{"formula": "Sr2Mg3O5", "sg": "Immm", "case": "+1.6% uniaxial strain along [001]", "xc": "r²SCAN", "E_strain [meV/atom]": 1.945, "longitudinal stress in uniaxial tension (+) or compression (−) [GPa]": 2.965}
{"formula": "Mg4CdS4Se", "sg": "I-4m2, #119", "case": "(110) biaxial strain, ε = -1.5%", "xc": "r²SCAN", "computed direct gap Eg,dir [eV]": 3.151}
{"formula": "ZnK2RbCsSb2", "sg": "R3m, #160", "xc": "PBEsol", "K0 [GPa]": 12}
{"formula": "AuNiNb6", "sg": "Pm-3, #200", "xc": "PBEsol", "computed band gap Eg [eV]": 0.0}
{"formula": "Al4Ga2N3As3", "sg": "Cm, #8", "case": "+1.6% strain along [100], no Poisson relaxation", "xc": "PET-MAD-S 1.6 (machine-learned potential)", "remark": "doubtful: this method may have relaxed the cell to another structure than the given one", "minimum optical phonon frequency ω_min at the Γ point (imaginary modes negative) [1/cm]": 44.27}
{"formula": "NbScO4", "sg": "C2/c, #15", "xc": "vdW-DF2", "remark": "doubtful: it includes the strain energy of another functional's geometry", "E_form [eV atom⁻¹]": -3.3}
{"formula": "CdScCsI6", "sg": "P312, #149", "xc": "HSE06", "elastic-constant Debye temperature TD [K]": 91.13}
{"formula": "Ta2Nb2MoP5", "sg": "P-6m2", "xc": "HSE06", "computed band gap Eg [eV]": 0.0}
{"formula": "RuNbSi", "sg": "P-6m2, #187", "xc": "rev-vdW-DF2", "C13 [GPa]": 110.6, "C33 [GPa]": 371.9, "C44 [GPa]": 71.13, "ν_VRH": 0.331, "longitudinal wave velocity of the polycrystalline aggregate [km/s]": 6.441, "polycrystalline transverse sound velocity [km/s]": 3.236}
{"formula": "AlGaNSb", "sg": "Pmn21, #31", "xc": "PBEsol", "volume per atom [A^3/atom]": 18}
{"formula": "Cu2TeF6", "sg": "P-31m, #162", "xc": "TASK", "conduction-band effective mass [mₑ]": 0.62}
{"formula": "InNb5", "sg": "P-62m, #189", "case": "fixed Zr5In cell", "xc": "HSE06", "D(E) averaged from about 0.2 eV below to about 0.2 eV above EF [states/eV per atom]": 0.933}
{"formula": "C15 NbCr2", "sg": "Fd-3m", "xc": "LAK", "D(E) averaged from about 0.2 eV below to about 0.2 eV above EF [states/eV per atom]": 0.926}
{"formula": "La2Hf2O7", "sg": "C2/m", "xc": "M06-SX", "volume per atom [A^3/atom]": 18}
{"formula": "Y3CuSi2Al3", "sg": "P-62m", "xc": "SCAN", "E_form [eV atom⁻¹]": -0.7}
{"formula": "PtRuP", "sg": "F-43m, #216", "xc": "AM05", "D(E) averaged from about 0.2 eV below to about 0.2 eV above EF [states/eV per atom]": 0.346, "average vF [10⁵ m/s]": 8.417}
{"formula": "PbCdN2", "sg": "I-42d, #122", "xc": "PBEsol", "volume per atom [A^3/atom]": 17}
{"formula": "Ag2In", "sg": "Cmcm", "xc": "HSE06", "volume per atom [A^3/atom]": 19}
{"formula": "Cu3Au-type SnPd3", "xc": "rev-vdW-DF2", "computed band gap Eg [eV]": 0.0}
{"formula": "Zn3CuIr2", "sg": "Cmmm, #65", "xc": "PBEsol", "D(E) averaged from about 0.2 eV below to about 0.2 eV above EF [states/eV per atom]": 0.195, "modulus of rigidity (Hill average) [GPa]": 73.32, "aggregate Young's modulus Y (VRH) [GPa]": 195.8, "ν_VRH": 0.335, "longitudinal wave velocity of the polycrystalline aggregate [km/s]": 4.660, "polycrystalline transverse sound velocity [km/s]": 2.321}
{"formula": "ordered Al1.5Ga0.5O3", "sg": "Pc, #7", "case": "+2% strain along [010], no Poisson relaxation", "lab value": "Al1.5Ga0.5O3 (alloy, R-3c): band gap = 7.88 eV (film, XPS energy-loss onset)", "xc": "HSE06", "computed direct gap Eg,dir [eV]": 6.197}
{"formula": "ScLaRb2S4", "sg": "P-3m1, #164", "xc": "r²SCAN", "minimum optical phonon frequency ω_min at the Γ point (imaginary modes negative) [1/cm]": 46.95, "orientationally averaged electronic relative permittivity εr,∞": 4.747, "n∞ (orientational average)": 2.179, "linear birefringence (e-ray index minus o-ray index)": -0.279}
{"formula": "WSr2O5", "sg": "C2/c, #15", "xc": "PBEsol", "conduction-band effective mass [mₑ]": 0.82}
{"formula": "PbCo2La2Si", "sg": "P4mm, #99", "xc": "MACE-MPA-0 (machine-learned potential)", "minimum optical phonon frequency ω_min at the Γ point (imaginary modes negative) [1/cm]": 63.03}